{"compound": "magnesium selenide MgSe", "space_group": "Pnma, no. 62", "method": "DFT (r2SCAN)", "formation energy [eV per atom]": -1.41, "expt.": "MgSe (Fm-3m): formation enthalpy -293 kJ/mol, or -1.52 eV/atom (powder, tabulated experimental enthalpy)"}
{"compound": "Sn₂CaSe₄F₂", "space_group": "P3̄m1, no. 164", "method": "DFT (r2SCAN)", "formation energy [eV per atom]": -1.69}
{"compound": "CaTm4OsTe4", "space_group": "I4/m", "method": "r2SCAN+rVV10", "formation energy [eV per atom]": -1.20}
{"compound": "Zr2MoN3", "space_group": "Cmcm", "method": "DFT (r2SCAN)", "formation energy [eV per atom]": -1.38}